Formula  Space group  System  Functional  Result  observed
SrPb5Te6  C2/m  +3% biaxial strain in the (001) plane  MACE-MPA-0 (machine-learned potential)  energy difference ΔE with respect to the unstrained lattice 9.844 meV atom⁻¹; avg. in-plane stress (+ = tension) 1.434 GPa  -
NbHfSe2Te2  Cm  -  LDA  DOS within ~0.2 eV of EF 0.513 states/eV per atom  -
TiZr2HfTe8  P2/m  -  HSE06+D3(BJ)  V/N 27.0 Å3/atom  -
GdOF  Cmme  -  PBEsol+U  maximum site-projected spin moment 6.847 μB  -
CH3Cl3Sn  Pnma  at 2 gigapascals  rVV10  calculated energy gap 3.13 eV  -
ScCuBe2Te4  I-42m  in the Be2CuGaTe4 lattice  SevenNet-l3i5 (machine-learned potential)  bulk modulus 58 GPa  -
VScB2O6  R-3  -  Hartree-Fock  maximum site-projected spin moment 1.667 μB  -
Nb2CrB6  P6/mmm  -  PBEsol+DMFT  calculated energy gap 0.00 eV  -
Co2AgCu  Pmma  -  r2SCAN  DOS within ~0.4 eV of EF 0.589 states/eV per atom; degree of spin polarisation around EF -53.56 %; maximum site-projected spin moment 1.924 μB; energy relative to the P4mm ordering 0.630 meV atom⁻¹  -
Rh8Mo  I4/mmm  (001) plane strained biaxially by -2%  MS-B86bl  calculated energy gap 0.00 eV  -
Mo2W2SeTe7  P3m1  uniaxial [1-100] strain of -1%  HSE06  average electron effective mass 0.66 m_e  -
anti-Ruddlesden–Popper Ca4As2O  I4/mmm  (100) plane strained biaxially by +0.75%  PET-MAD-S 1.6 (machine-learned potential)  energy difference ΔE with respect to the unstrained lattice 1.151 meV atom⁻¹; avg. in-plane stress (+ = tension) 1.066 GPa  -
Mn2GeCl6  C2/m  ↑↑↓↓ spin order  rVV10  maximum site-projected spin moment 4.340 μB; energy difference ΔE with respect to the FM-initialised solution -15.29 meV per Mn atom  -
SiO2  P6222  -  PET-OMat-S (machine-learned potential)  V/N 14.0 Å3/atom  volume = 13.23 Å³/atom (diffraction)
Pb4Ni3  C2/m  in the Ni3Sn4 lattice  N12  DOS within ~0.2 eV of EF 0.429 states/eV per atom  -
RuTiSi  Pnma  -  HSE06  V/N 14.3 Å3/atom  RuTiSi (Ima2): volume = 14.16 Å³/atom (diffraction)